ordered CoSbSe0.25S0.75 (space group R3) / SevenNet-0 (machine-learned potential) / volume per atom: 17.1 A^3/atom
Pb2MgSn2S5 (space group R-3m) / DFT-r2SCAN / volume per atom: 24.1 A^3/atom
Co2Pt (space group P-3m1) / DFT-PBEsol / volume per atom: 12.3 A^3/atom
B27-TiB, uniaxial [100] strain of +1.5% / DFT-HSE06 / volume per atom: 10.6 A^3/atom; vs experimental value: unstrained TiB (Pnma): volume = 10.67 Å³/atom (diffraction)
CuPo (space group F-43m) / DFT-PBEsol / volume per atom: 26.9 A^3/atom
cubic perovskite SrHfO3 / MACE-MPA-0 (machine-learned potential) / volume per atom: 14.2 A^3/atom
FeIr3Pd3 (space group Cm) / PET-OMat-S (machine-learned potential) (remark: not the ground state) / volume per atom: 14.5 A^3/atom
AgAu3Pb (space group C2/c) / DFT-HSE06 / volume per atom: 19.7 A^3/atom
SrPd2ZnAl (space group I-4m2) / PET-OMat-S (machine-learned potential) / volume per atom: 20.5 A^3/atom
BeTe (space group F-43m), uniaxial [110] strain of -1.2% / GFN1-xTB (tight binding) / volume per atom: 21.3 A^3/atom
Hf3Ga2 (space group P4/mbm), +1% (001) biaxial strain / r²SCAN+SOC / volume per atom: 19.1 A^3/atom
Nb5CrMn4 (space group P4/mmm), -1.5% biaxial strain in the (001) plane / PET-OMat-S (machine-learned potential) / volume per atom: 14.3 A^3/atom
In5GaAs2Sb4 (space group Cm) / DFT-r2SCAN / volume per atom: 31.8 A^3/atom
YFeGa (space group P4/nmm), +2% biaxial strain in the (110) plane / DFT-PBEsol / volume per atom: 18.9 A^3/atom
Sr2Pt4AgAs3 (space group P-4m2) / DFT-r2SCAN / volume per atom: 20.2 A^3/atom
Y2Ni2CGe2 (space group C2/m) / BEEF-vdW / volume per atom: 16.5 A^3/atom
Rb3Ag3As2 (space group R-3m) / DFT-PBEsol / volume per atom: 29.0 A^3/atom
V8CrMo (space group C2/m) / MACE-MPA-0 (machine-learned potential) / volume per atom: 13.4 A^3/atom
Ni7LiCu4 (space group Pmm2) / DFT-PBEsol / volume per atom: 10.7 A^3/atom
Ba5BiAsO2 (space group Cm) / DFT-HSE06 / volume per atom: 33.1 A^3/atom
Ti3TaCo4Al4 (space group Pmm2), +0.5% (001) biaxial strain / EAM (force field) (remark: doubtful: it relaxed to a cell whose proportions differ from the given one's by over 8%) / volume per atom: 15.0 A^3/atom
Co2FeAl (space group Fm-3m) / DFT-r2SCAN / volume per atom: 11.3 A^3/atom
C3HBrTe3 (space group P21/c), at a pressure of 4 GPa / HSE06+D3 / volume per atom: 19.8 A^3/atom
AgCuHgSiSe4 (space group I-4) / DFT-HSE06 / volume per atom: 24.3 A^3/atom